Simulation summary

1. 2H-tungsten(IV) telluride (#194), two-dimensional (2D) nanosheet, 4 layers: DFT (r2SCAN) theoretical band gap 0.99 eV [expt.: WTe2 (1T', 6-layer polytype): band gap = 0.06 eV (quantum spin Hall monolayer on bilayer graphene/6H-SiC, ARPES)]
2. AlGa3O6 (R3): DFT (PBE) theoretical band gap 2.91 eV [expt.: Al0.5Ga1.5O3 (alloy, monoclinic beta, C2/m): band gap = 5.15 eV (film, XPS energy loss onset)]
3. W3S5Te (Cm): HSE06@PBE theoretical band gap 1.15 eV
4. LiNa2F3 (10-10) (#164), 11.0 Å film: WC theoretical band gap 5.30 eV
5. TlPbI3 (thallium lead triiodide) (#63), (110)-oriented surface, 13.1 Å film: DFT (PBEsol) theoretical band gap 2.24 eV [expt.: bulk TlPbI3 (Cmcm): band gap = 2.23 eV (powder, 295 K, diffuse reflectance)]
6. α-quartz germanium oxide (0001) (#152), 9.4 Å film: DFT (PBEsol) theoretical band gap 3.06 eV [expt.: bulk GeO2 (hexagonal, quartz type, P3121): band gap = 6.6 eV]
7. PdNi5Al6 (C2/m), (001) surface, 12.3 Å film: BLYP theoretical band gap 0.00 eV
8. InAl3AsBi3 (Cm), (010) surface, 8.9 Å film: DFT (PBEsol) theoretical band gap 0.60 eV
9. WTeS (#12): HSE06@PBE theoretical band gap 1.10 eV
10. FeMnGe2 (100) (#4), 4.6 Å film: DFT (PBE) theoretical band gap 0.00 eV
11. TaTe4 (tantalum tetratelluride) (#124), (110)-oriented surface, 14.1 Å film: DFT (PBEsol) theoretical band gap 0.00 eV [expt.: bulk TaTe4 (P4/mcc): band gap = 0 eV (metallic, no gap)]
12. CrAlB3 (Cm), (010) surface, 8.8 Å film: DFT (PBEsol) (remark: doubtful) theoretical band gap 0.00 eV
13. Al2GaSb3 (010) (#8), 19.6 Å film: DFT (PBEsol) theoretical band gap 0.51 eV
14. NaH (sodium hydride) (#225), (001)-oriented surface, 12.0 Å film: HSE06@PBE theoretical band gap 4.10 eV
15. CaSr (110) (#123), 17.3 Å film: AM05 theoretical band gap 0.00 eV
16. In3Ga2P2As3 (R3m), (11-20) surface, 8.2 Å film: DFT (PBEsol) theoretical band gap 1.10 eV
17. AlScN2 (11-20) (#156), 10.0 Å film: TPSS theoretical band gap 2.30 eV
18. Ga2SeS (P-3m1), sheet, 2 layers: PBE+D3(BJ) theoretical band gap 1.84 eV
19. Ga2In3AlSe6, two-dimensional (2D) nanosheet: PBE+D3 theoretical band gap 1.71 eV
20. GeSe (germanium(II) selenide), two-dimensional (2D) nanosheet: hybrid DFT (HSE06) theoretical band gap 1.61 eV
21. MgCdTe2 (P3m1): DFT (LDA) theoretical band gap 1.29 eV
22. GaInSeTe, two-dimensional (2D) nanosheet: PBE0@PBE theoretical band gap 1.81 eV
23. AlGa2P3, (010)-oriented film, about 12 Å thick ({110} on the underlying cubic axes), with Sb for the outermost P: revPBE theoretical band gap 0.24 eV
24. Fe2NiO3, (001) film, about 13 Å thick: DFT (PBE) theoretical band gap 0.00 eV
25. PbAs2O6 (#162): hybrid DFT (HSE06) theoretical band gap 3.43 eV
26. MoWS3Se (#8): PBE+D3(BJ) theoretical band gap 0.82 eV
27. ZnSnSSe (#156): HSE06@PBE theoretical band gap 1.82 eV
28. NiFe2Si (#216): DFT (PBE) theoretical band gap 0.00 eV
29. Al5P2As2Sb (010) (#44), 4.0 Å film: hybrid DFT (HSE06) theoretical band gap 2.07 eV
30. Zn3CdS4, (11-20)-oriented film, about 8 Å thick (on the ordered crystal's own axes), with Te for the outermost S: DFT (r2SCAN) theoretical band gap 2.74 eV
31. NaCl-type strontium monosulfide: HSE06@PBE theoretical band gap 3.47 eV [expt.: band gap = 4.1 eV (298 K)]
32. Th2SiGe, (010) film, about 12 Å thick (on the ordered crystal's own axes), with Lu for the outermost Th: DFT (r2SCAN) theoretical band gap 0.00 eV